compound  symmetry  system  functional  net spin moment [Bohr magnetons per atom]  observed
monoclinic NiRb2P2O7  Cm  -  PBE+U  0.17  -
hexagonal Cr2SbBi  P-6m2  -  PBE  1.49  -
orthorhombic copper indium tin oxide CuInSn2O6  Pmm2  -  HSE03  0.01  -
cubic calcium zirconium iron oxide Ca2ZrFeO6  Fm-3m  -  r2SCAN  0.20  -
orthorhombic chromium manganese oxide CrMnO4  Cmmm  -  LAK  0.17  Mn0.5Cr0.5O2 (alloy, orthorhombically distorted rutile, CaCl2 type, Pnnm): saturation moment per atom 0.107 μB
hexagonal Ni-Pt compound NiPt  P-6m2  +3.6% [0001] uniaxial strain, lateral dimensions fixed  r2SCAN  0.58  unstrained Ni0.5Pt0.5 (alloy, Fm-3m): saturation moment per atom 0.22 μB (average moment per atom)
hexagonal Mn-Fe-Bi compound MnFeBi  P-62m  -  AM05  1.99  -
cubic strontium magnesium rhenium oxide Sr2MgReO6  Fm-3m  pressurized to 5 GPa  PBE  0.09  -
MgCu2-type Al2Eu  -  -  PBEsol  2.32  -
VTiO4  Cmmm  on the lattice of GeTiO4  LDA  0.17  -
TiBr2  Fm-3m  -  PBE  0.67  -
tetragonal Fe-Co-Pd compound Fe2CoPd  P4/mmm  -  RPBE  1.99  -
Cd3MnTe4  Pmm2  -  PBEsol  0.00  -
orthorhombic Mn-Fe-Pt-Ni compound MnFePtNi  Pmmm  +2.4% [100] uniaxial strain, lateral dimensions fixed  r2SCAN  2.03  -
gamma′-Ni4N  -  (110) in-plane biaxial strain of +0.5%  LDA (VWN)  0.24  -
tetragonal zinc iron oxide ZnFeO2  P4/mmm  -  AM05  0.77  -